| compound | symmetry | method | result | experiment |
|---|---|---|---|---|
| Re2O7 | P212121 | r2SCAN+rVV10 | computed bandgap 3.16 eV | - |
| 3R-silver indium oxide | - | DFT-HSE06 | computed smallest valence-to-conduction band separation at the same k-point 2.54 eV | smallest direct gap 3.0 eV (3-layer polytype, powder, diffuse reflectance) |